DFT results

PBE gives CeO2 [P42/mnm] a shear modulus (VRH average) of 45.44 GPa, a polycrystalline Young's modulus (Hill) of 122.2 GPa and a ΔE vs. fluorite phase of 119.1 meV/atom. In experiments on CeO2 (cubic fluorite, Fm-3m), the shear modulus is 82.7 GPa (ceramic, ultrasonic shear sound speed and XRD density). In experiments on CeO2 (fluorite, Fm-3m), the Young's modulus is 249 GPa (polycrystal, 298 K).
rigid-ion Morse (force field) predicts that O8 Si3 Ti1 [#10] has a shear modulus (VRH average) of 130.7 GPa, a polycrystalline Young's modulus (Hill) of 340.4 GPa, a ν_H of 0.302, a longitudinal sound speed in the polycrystalline material of 10.64 km s⁻¹, a transverse wave speed c_T in a polycrystalline solid of 5.667 km s⁻¹ and an elastic-constant Debye temperature T_D of 911.5 K.
PBEsol gives CdZnSe2 [P-4m2] a shear modulus (VRH average) of 20.68 GPa, a polycrystalline Young's modulus (Hill) of 55.51 GPa, a C11 of 91.28 GPa, a C12 of 32.00 GPa and a C13 of 50.67 GPa.
PBE predicts that metacinnabar (HgS) has a shear modulus (VRH average) of 15.74 GPa, a polycrystalline Young's modulus (Hill) of 42.75 GPa, a C11 of 61.23 GPa, a C12 of 44.72 GPa, a C44 of 24.21 GPa and a ν_H of 0.358. When it is measured, the C11 is 81.3 GPa (cubic), the C12 is 62.2 GPa (β, 300 K) and the C44 is 26.4 GPa (cubic).
PET-OMAD-S (machine-learned potential) predicts that Al7 Sn1 [#123] (in the GaAl7 lattice) has a shear modulus (VRH average) of 30.55 GPa, a polycrystalline Young's modulus (Hill) of 83.15 GPa, a C11 of 146.8 GPa, a C12 of 70.78 GPa, a C13 of 83.14 GPa and a C33 of 129.1 GPa.
PBEsol predicts that AlSb [Pa-3] has a shear modulus (VRH average) of 28.08 GPa, a polycrystalline Young's modulus (Hill) of 71.77 GPa, a C11 of 88.44 GPa, a C12 of 36.62 GPa and a C44 of 29.63 GPa. In the lab, AlSb (F-43m) shows a shear modulus of 31.9 GPa and a Young's modulus of 83 GPa (polycrystal, 298 K).
PET-OMAD-S (machine-learned potential) gives CuAu-I ordered In0.5Ga0.5As [#115] a shear modulus (VRH average) of 28.83 GPa, a polycrystalline Young's modulus (Hill) of 74.15 GPa, a C11 of 103.5 GPa, a C12 of 23.84 GPa, a C13 of 44.81 GPa and a C33 of 85.24 GPa.
PET-OMat-S (machine-learned potential) gives Mo1 Te2 [#205] a shear modulus (VRH average) of 27.24 GPa, a polycrystalline Young's modulus (Hill) of 72.78 GPa, a C11 of 130.2 GPa, a C12 of 45.72 GPa, a C44 of 20.16 GPa and a ν_H of 0.336.